Formula, Symmetry, System, Method, Mean atomic volume [Å³/atom], measured
baddeleyite-type scandium oxyfluoride, -, +2% isotropic strain within the (001) plane, GGA-PBEsol, 11.6, unstrained ScOF (P21/c): volume = 11.46 Å³/atom (diffraction)
MgNi2B2, I4/mmm, -, HSE12s, 9.7, -
Cu2Al2SSe3, P1, -, PET-OMat-S+D3(BJ) (machine-learned potential), 20.4, -
PbHg2ZnTe4, I-4, -, r²SCAN, 36.4, -